Calculated properties

Task: estimate the PBEsol result for Ta₆Pt₇ in R-3m, #166.
Answer: bulk modulus 269 GPa

Q: What does HSE06 give for WRhNi₂ in I4/mmm, #139 (remark: doubtful: it includes the strain energy of another functional's geometry)?
A: The formation enthalpy is -0.03 eV/atom.

Q: What does vdW-DF3-opt1 give for perovskite LaNiO₃ in R-3c, #167 (biaxially strained by -1.5% in the (0001) plane)?
A: The electronic density of states near the Fermi level (within about 0.2 eV) is 0.387 states/eV per atom.

Task: estimate the PBEsol+DMFT result for Mg₄MnCd₃S₄Te₄ in Cm, #8 (+4.5% axial strain along [010] at fixed cross-section).
Answer: largest long-lived d-shell local moment in the paramagnetic state 4.838 μB and largest instantaneous d-shell magnetic moment 4.855 μB

Q: What does HSE06+D3 give for Hf2TeSH2Br2 in Pm?
A: The atomic volume is 19.6 Å³/atom.

Task: estimate the PBEsol result for Li₂SrCaMg₂Si₂N₆ in C2, #5.
Answer: orientationally averaged effective hole mass (harmonic average) 1.325 m_e

Q: What does BEEF-vdW give for Fe7Co3PdNi3 in P4mm (+3.6% shear strain between [001] and [100])?
A: The net magnetic moment μ is 1.84 μB per atom.

Q: What does rVV10 give for Hf₂TaSnS₈ in P3m1, #156?
A: The bulk modulus is 41 GPa.

Q: What does r2SCAN give for Zn₂CoSn in P6₃/mmc, #194?
A: The electronic density of states near the Fermi level (within about 0.2 eV) is 0.339 states/eV per atom.

Q: What does PBEsol+DMFT give for BaSrFe₂O₆ in P4/mmm, #123 (+2.25% shear deformation between [001] and [100])?
A: The theoretical bandgap energy is 0.00 eV.

Task: estimate the HSE06 result for Ga₃Sc₅N₇P in P3m1, #156 (same cell size and shape as Ga₃Al₅N₇P).
Answer: theoretical bandgap energy 0.65 eV

Q: What does r2SCAN+D3(BJ) give for octafluoronaphthalene (C₁₀F₈)?
A: The atomic volume is 12.0 Å³/atom.
In the lab, C10F8 (P21/c) shows a volume of 11.76 Å³/atom (100 K, diffraction).

Q: What does r2SCAN+D3(BJ) give for C₁₄H₁₄N₄O₆ in P-1, #2 (+3% uniaxial deformation along [100]) (remark: without LO-TO splitting)?
A: The highest optical phonon frequency at Γ is 3457 cm-1.

Task: estimate the PET-OMAD-S (machine-learned potential) result for MgZrGa₆ in C2/m, #12 (C2/m ordering).
Answer: bulk modulus 79 GPa

Q: What does CHGNet 0.3.0 (machine-learned potential) give for Ba₂SrRu₃O₉ in R-3m, #166 (pressurized to 6 GPa)?
A: The atomic volume is 13.3 Å³/atom.

Q: What does r2SCAN+rVV10 give for Mn5Ge in P-62m?
A: The atomic volume is 10.8 Å³/atom.